Simulation summary

According to GFN1-xTB (tight binding), C4Si3W (space group Amm2) (-1.5% (001) biaxial strain) has a volume per atom of 11.8 A^3/atom. According to hybrid DFT (HSE06), ordered Zn0.25Cd0.75O2 (space group R-3) has a ρ of 6.239 g cm⁻³, a mean NN distance of 1.721 Å, a lattice parameter a of 7.388 Å, a lattice parameter c of 8.963 Å, an average distance from Zn to its 6 nearest neighbors of 2.165 Å and an average distance from Cd to its 6 nearest neighbors of 2.299 Å. According to DFT (LDA), InAl4P4Sb (space group R3m) has a formation energy of -0.43 eV atom⁻¹. According to hybrid DFT (HSE06), Al2B3N5 (space group R3m) (at 10 GPa) has a computed band-gap energy of 3.99 eV. According to hybrid DFT (HSE06), MgLi2SnTe4 (space group I-4) has a computed band-gap energy of 2.04 eV. According to vdW-DF-cx, AlCoLiV (space group F-43m) (-2.4% (001) biaxial strain) has a lowest q = 0 optical phonon frequency ν_opt (minus sign if imaginary) of 239.1 cm⁻¹. At the hybrid DFT (HSE06) level, YHfZr2N (space group P4/mmm) (on the lattice of ScHfZr2N) shows a computed band-gap energy of 0.00 eV. According to DFT-PBEsol, Al2Cu2S2SeTe (space group Cm) has an isotropic shear modulus μ (Hill approximation) of 24.58 GPa, a Hill Young's modulus E_H of 65.92 GPa, a Poisson's ratio (Voigt–Reuss–Hill average) of 0.341, a polycrystalline longitudinal elastic wave velocity v_l of 4.557 km s⁻¹ and a polycrystalline shear wave velocity of 2.240 km s⁻¹. At the r2SCAN+D3(BJ) level, Y6ZnGeN8 (space group P-42m) shows a hole effective mass m_h* harmonically averaged over directions of 1.731 mₑ. At the PET-OMat-S (machine-learned potential) level, CSnTi3 (space group Pm-3m) shows a volume per atom of 15.3 A^3/atom. At the hybrid DFT (HSE06) level, barium aluminum tantalate (space group Fm-3m) (at 2 GPa) shows a computed band-gap energy of 5.19 eV. According to DFT-PBEsol, SrZrF6 (space group P312) has an ε_s of 6.4. According to DFT (r2SCAN), Sb2SO6 (space group C2/c) (-0.75% biaxial strain in the (010) plane) (remark: doubtful: two programs disagree under PBEsol) has a lattice parameter b of 4.754 Å and a lattice parameter c of 8.796 Å. According to EAM (force field), Pt2CuAl (space group P4/mmm) (remark: doubtful: it relaxed to a cell whose proportions differ from the given one's by over 8%) has a lowest q = 0 optical phonon frequency ν_opt (minus sign if imaginary) of 103.2 cm⁻¹. At the TASK level, GaSe2Y (space group R-3m) shows a hole effective mass m_h* harmonically averaged over directions of 0.228 mₑ. At the r2SCAN+rVV10 level, monoclinic ZrO2 (space group P21/c) shows a volume per atom of 11.7 A^3/atom. When it is measured, the volume is 11.74 Å³/atom (diffraction).